{"compound": "AgNiAsBr", "space_group": "R3m", "system": "at 6 GPa", "method": "MACE-MPA-0 (machine-learned potential)", "cell volume per atom [Å³/atom]": 18.9}
{"compound": "romarchite (SnO)", "system": "+2% biaxial strain in the (001) plane", "measured": "unstrained SnO (P4/nmm): volume 17.48 Å³/atom (diffraction)", "method": "rVV10", "cell volume per atom [Å³/atom]": 19.1}
{"compound": "L12 YPt3", "space_group": "Pm-3m", "measured": "volume 16.93 Å³/atom (diffraction)", "method": "PET-OMat-S (machine-learned potential)", "cell volume per atom [Å³/atom]": 17.5}
{"compound": "HfZrO4", "space_group": "C2/m", "method": "PBE", "ΔEf [eV/atom]": -3.44}
{"compound": "Ba3ScMnO6", "space_group": "C2/c", "method": "r2SCAN", "net magnetic moment μ [Bohr magnetons per atom]": 0.36}
{"compound": "In2GaAlO6", "space_group": "R3", "method": "r2SCAN", "ΔEf [eV/atom]": -2.22}
{"compound": "MnBiTe3", "space_group": "C2/m", "method": "HSE06", "theoretical bandgap energy [eV]": 0.00}
{"compound": "Mg2VAu5B2", "space_group": "P4/mbm", "method": "PBE", "lattice constant a [Å]": 9.753, "c lattice constant [Å]": 3.282}
{"compound": "BaAl2ZrO6", "space_group": "I-42m", "method": "PBEsol", "cell volume per atom [Å³/atom]": 10.6}
{"compound": "Pd5TlAs", "space_group": "P4/mmm", "system": "+2% uniaxial strain along [100]", "method": "r2SCAN", "cell volume per atom [Å³/atom]": 16.6}
{"compound": "hcp Mg", "system": "at 1 GPa", "measured": "Mg (P63/mmc) at ambient pressure: band gap 0 eV (a metal, no gap)", "method": "PBE", "theoretical bandgap energy [eV]": 0.00}
{"compound": "CdHgSeTe", "space_group": "R3m", "method": "PBE+D3(BJ)", "cell volume per atom [Å³/atom]": 32.1}